DFT results

compound & space group & system & expt. & method & remark & result \\
\hline
Zn2SSe & I-42d & -0.5% biaxial strain in the (110) plane & - & HSE06 & - & computed minimum direct energy gap 2.766 eV; strain energy per atom 0.434 meV per atom; ⟨σ$_∥$⟩ (tension positive) -0.650 GPa \\
SrNbNO$_2$ & I4cm & - & SrNbNO2 (alloy, I4/mcm): band gap = 1.9 eV (optical absorption edge) & r2SCAN0 & - & computed minimum direct energy gap 3.970 eV \\
Al$_2$BAs$_3$ & Imm2 & biaxially strained by +0.5% in the (100) plane & - & HSE06 & - & computed minimum direct energy gap 1.764 eV; strain energy per atom 0.666 meV per atom; ⟨σ$_∥$⟩ (tension positive) 1.102 GPa \\
RbLiCd3O4 & Cm & - & - & HSE06 & - & computed minimum direct energy gap 2.089 eV \\
Hg$_2$Te$_2$Se$_3$S & Cm & biaxially strained by -0.75% in the (001) plane & - & HSE06+D3(BJ) & - & computed minimum direct energy gap 1.076 eV; strain energy per atom 1.125 meV per atom; ⟨σ$_∥$⟩ (tension positive) -0.974 GPa \\
Be$_2$PbZnTe$_4$ (beryllium lead zinc telluride) & P3m1 & - & - & HSE06 & - & computed minimum direct energy gap 1.649 eV \\
rock-salt lead(II) selenide & - & [110], [001] shear strain component = +1.5% & unstrained PbSe (rocksalt, Fm-3m): smallest direct gap = 0.29 eV (300 K) & HSE06 & - & computed minimum direct energy gap 0.777 eV; strain energy per atom 0.393 meV per atom; shearing stress (τ) 0.286 GPa \\
bismuth orthovanadate & I4$_1$/a & lattice parameters set to YVO$_4$ values & - & PBEsol & - & computed minimum direct energy gap 1.885 eV \\
magnesium zirconate & R$\bar{3}$c & - & - & GW (G0W0 from HSE06) & - & computed minimum direct energy gap 6.303 eV \\
Sn$_3$Pb$_3$S$_2$Se$_4$ & C2 & biaxially strained by -1% in the (010) plane & - & HSE06 & - & computed minimum direct energy gap 0.258 eV \\
ordered K$_2$S$_{0.5}$Se$_{0.5}$ & P4/mmm & - & - & DD-RSH-CAM & - & computed minimum direct energy gap 4.326 eV \\
RbNaZn2Sb2 & P-3m1 & - & - & GW (G0W0 from HSE06) & - & computed minimum direct energy gap 1.517 eV \\
CsScSe2 & R-3m & on the lattice of CsScS2 & - & B3LYP & - & computed minimum direct energy gap 3.295 eV \\
Cl & P21/c & at 4.5 GPa & - & GW (G0W0 from r2SCAN) & - & computed minimum direct energy gap 4.221 eV \\
B-vanadia & C2/c & [001], [010] shear strain component = +1.5% & unstrained V2O5 (Pmmn): smallest direct gap = 2.3 eV (powder, diffuse reflectance) & r2SCAN+D3(BJ) & - & computed minimum direct energy gap 1.805 eV \\
YSc$_2$InN$_4$ (yttrium scandium indium nitride) & P4mm & - & - & r²SCAN & - & computed minimum direct energy gap 0.804 eV \\
Rb$_2$ZrF$_4$Cl$_2$ & C2/m & lattice parameters set to Rb$_2$TiF$_4$Cl$_2$ values & - & r²SCAN & - & computed minimum direct energy gap 5.628 eV \\
InMoO$_4$F & C2/m & at p = 1.5 GPa & - & HSE06 & - & computed minimum direct energy gap 5.504 eV \\
Mg$_3$CaO$_4$ (magnesium calcium oxide) & Pmmm & - & - & DD-r2SCANH & - & computed minimum direct energy gap 7.332 eV \\
MgCd$_4$Hg$_3$Te$_8$ (magnesium cadmium mercury telluride) & P3m1 & - & - & N12 & doubtful: the gap is so narrow that the bands may be crossed or inverted & computed minimum direct energy gap 0.067 eV \\
K$_2$TlPO$_4$ & Imm2 & - & - & evGW@r2SCAN & - & computed minimum direct energy gap 6.494 eV \\
ordered BeS$_{0.5}$Se$_{0.5}$ & I$\bar{4}$2d & under uniaxial strain of +1.6% in the [100] direction, other dimensions fixed & - & RS-DDH & - & computed minimum direct energy gap 3.909 eV \\
stannite-type Cu$_2$CdSiTe$_4$ & - & - & - & BEEF-vdW & - & computed minimum direct energy gap 0.292 eV \\
AtI$_3$ & Cmc2$_1$ & - & - & r2SCAN+D3(BJ) & - & computed minimum direct energy gap 1.286 eV \\
LiHg$_2$BSe$_4$ & I$\bar{4}$ & biaxially strained by -3% in the (001) plane & - & optB88-vdW & - & computed minimum direct energy gap 0.817 eV \\
CsTlGeCl5Br & Imm2 & - & - & DD-RSH-CAM & - & computed minimum direct energy gap 4.428 eV \\
alpha-cristobalite silicon dioxide & - & biaxially strained by -1% in the (100) plane & unstrained SiO2 (P42/mnm): optical gap = 8.75 eV (single crystal, 290 K, optical absorption threshold) & r2SCANh & - & computed minimum direct energy gap 7.175 eV \\
Rb$_4$H$_4$TeS$_3$ & P1 & lattice parameters set to K$_4$H$_4$TeS$_3$ values & - & PBE0 & - & computed minimum direct energy gap 2.939 eV \\
Ba5Ta4O15 & P-3m1 & +3% biaxial strain in the (0001) plane & - & WC & - & computed minimum direct energy gap 2.942 eV \\
CsTlBa$_2$Br$_6$ (cesium thallium barium bromide) & R3 & - & - & r²SCAN & - & computed minimum direct energy gap 4.804 eV \\
NaTlFe$_2$O$_4$ (sodium thallium iron oxide) & C2 & - & - & PBE0 & - & computed minimum direct energy gap 4.041 eV; largest local spin magnetic moment μ$_{spin}$ 3.872 Bohr magnetons \\
CaGaH$_5$ (calcium gallium hydride) & P2$_1$ & biaxially strained by +3% in the (001) plane & - & DD-r2SCANH+SOC & - & computed minimum direct energy gap 5.013 eV \\